PBEsol run on VWFe (P4/nmm) finished: enthalpy of formation = -0.06 eV atom⁻¹
SevenNet-0 (machine-learned potential) run on tetragonal Li3MgRe2Pd18 (I4mm) finished: enthalpy of formation = -0.20 eV atom⁻¹
BEEF-vdW run on cubic InCr4NiSe8 (F-43m) (remark: doubtful: it includes the strain energy of another functional's geometry) finished: enthalpy of formation = -0.48 eV atom⁻¹
LDA run on Hf4BP3 (Pm-3m) (remark: doubtful: it includes the strain energy of another functional's geometry) finished: enthalpy of formation = -1.11 eV atom⁻¹
PET-OMat-S (machine-learned potential) run on orthorhombic Mn4SSe3 (Amm2) (remark: not the ground state) finished: enthalpy of formation = -0.41 eV atom⁻¹
PBEsol run on hexagonal HfCo6Ge6 (P6/mmm) finished: enthalpy of formation = -0.39 eV atom⁻¹
PBEsol run on monoclinic PbSnMgTe3 (C2/m), C2 order with 57% unlike pairs (remark: doubtful: a label or description may not fit the structure that was computed) finished: enthalpy of formation = -0.48 eV atom⁻¹
PBEsol run on monoclinic Pt4CuAl3 (P2/m) finished: enthalpy of formation = -0.82 eV atom⁻¹
r2SCAN run on L12-ordered CoNi3 finished: enthalpy of formation = 0.01 eV atom⁻¹
RPA@PBEsol run on Au2CoSn (P4/mmm) (remark: doubtful: it includes the strain energy of another functional's geometry) finished: enthalpy of formation = 0.13 eV atom⁻¹
LDA run on orthorhombic PtAgCuAl (Pmmm) finished: enthalpy of formation = -0.39 eV atom⁻¹
HSE06 run on rhombohedral Ag2ZrWO6 (R3) finished: enthalpy of formation = -1.95 eV atom⁻¹
r2SCAN run on Mg3Cd2ZnS6 (P3m1) finished: enthalpy of formation = -1.26 eV atom⁻¹
PET-OMat-S (machine-learned potential) run on orthorhombic Ni2Pd2Si (Cmmm) finished: enthalpy of formation = -0.28 eV atom⁻¹
PBEsol run on orthorhombic EuPd6Bi (Cmmm) finished: enthalpy of formation = -0.42 eV atom⁻¹
SevenNet-0 (machine-learned potential) run on Pb2Sn2HgS5 (Cm), Cm order with 50% unlike pairs finished: enthalpy of formation = -0.41 eV atom⁻¹
rev-vdW-DF2 run on rhombohedral Sn2HfGeO6 (R3) finished: enthalpy of formation = -2.18 eV atom⁻¹
OFR2 run on Ni4GeSi3 (P4mm) finished: enthalpy of formation = -0.35 eV atom⁻¹
optPBE-vdW run on orthorhombic TiPdGeSi (Pmn2_1) finished: enthalpy of formation = -0.36 eV atom⁻¹
TM run on VMo5Sn2 (P-4m2) (remark: doubtful: it includes the strain energy of another functional's geometry) finished: enthalpy of formation = -0.12 eV atom⁻¹
BEEF-vdW run on SiP4Se7 (P-3m1) finished: enthalpy of formation = 0.14 eV atom⁻¹
HSE06 run on BiSb3Se6 (C2/c) (remark: doubtful: it includes the strain energy of another functional's geometry) finished: enthalpy of formation = 0.04 eV atom⁻¹
PBEsol run on rhombohedral BaNi2Si (R3m) finished: enthalpy of formation = -0.38 eV atom⁻¹
MACE-MPA-0 (machine-learned potential) run on monoclinic CuCd2InS4 (Cm) finished: enthalpy of formation = -0.54 eV atom⁻¹
SevenNet-0 (machine-learned potential) run on orthorhombic Mn2Fe3Sn3 (Pmmm) finished: enthalpy of formation = 0.14 eV atom⁻¹
PBEsol run on monoclinic Mg2CdO3 (P2/m) finished: enthalpy of formation = -2.15 eV atom⁻¹
MACE-MPA-0 (machine-learned potential) run on monoclinic Ca2Nb2O7 (C2/m) finished: enthalpy of formation = -3.03 eV atom⁻¹; vs experimental value: Ca2Nb2O7 (P21): formation enthalpy = -3346 kJ/mol (298.15 K)
PBEsol run on monoclinic SnSi4C5 (Cm) finished: enthalpy of formation = -0.01 eV atom⁻¹
r2SCAN run on cubic CuCr5Se8 (F-43m) finished: enthalpy of formation = -0.75 eV atom⁻¹
MACE-MPA-0+D3(BJ) (machine-learned potential) run on orthorhombic CuS2TaO7 (Cmcm) finished: enthalpy of formation = -1.67 eV atom⁻¹
HSE06 run on SrCd2Cl6 (C2/m) finished: enthalpy of formation = -1.65 eV atom⁻¹
r2SCAN run on monoclinic MgBeSnPbAs4 (C2), C2 order (remark: doubtful: it includes the strain energy of another functional's geometry) finished: enthalpy of formation = -0.25 eV atom⁻¹